compound; space group; case; theory; result; experimental value
Bi3InS6; R-3m; R-3m site ordering, fraction of unlike pairs = 17%; rev-vdW-DF2; electron effective mass 0.19 m₀; -
AlMg5Pt6; Immm; -; MACE-MPA-0 (machine-learned potential); "G_VRH 55.28 GPa; Hill Young's modulus EH 145.2 GPa; Poisson's ratio from the Hill-averaged bulk and shear moduli 0.313; speed of sound (longitudinal, polycrystalline) 4.167 km/s; speed of sound (shear waves, polycrystal) 2.173 km/s; Debye temperature from elastic wave velocities 289.7 K"; -
Lu3Si; Pm-3m; -; PET-MAD-S 1.6 (machine-learned potential); V/N 23 Å³ per atom; -
AtTl; Fm-3m; -; PBEsol; "elastic stiffness constant C44 2.67 GPa; Poisson's ratio from the Hill-averaged bulk and shear moduli 0.321; speed of sound (longitudinal, polycrystalline) 1.850 km/s; speed of sound (shear waves, polycrystal) 0.950 km/s; Debye temperature from elastic wave velocities 90.80 K"; -
Ge3Zr5; P63/mcm; under an applied pressure of 3 GPa; r2SCAN; ΔV/V -2.212 %; -
F6PdZr; R-3; under an applied pressure of 4.5 GPa; PBEsol+DMFT; "highest long-lived on-site d-electron moment in the paramagnetic (PM) phase 1.839 μB; largest instantaneous d-electron local moment 1.880 μB"; -
Ruddlesden-Popper Sr2SnO4; I4/mmm; -; PET-MAD-S 1.6 (machine-learned potential); V/N 15 Å³ per atom; -
MgN2Sn; Cm; -; PBEsol; V/N 14 Å³ per atom; -
Cd2MgO5Zn2; P1; P1 ordering; r2SCAN; electron effective mass 0.18 m₀; -
2H β-CCuNS; -; -; DD-r2SCANH; calculated bandgap 4.1 eV; band gap 3.6 eV
Sr2AuPd3Ga4; P-4m2; -; PET-OMat-S (machine-learned potential); lowest zone-centre optic mode frequency (negative when imaginary) 30.32 cm-1; -
Co2NiTi3; C2/c; uniaxial strain ε = -0.75% along [001]; r2SCAN; "maximum distance from Ni to its first-shell neighbors 2.953 Å; average Poisson strain 0.254 %"; -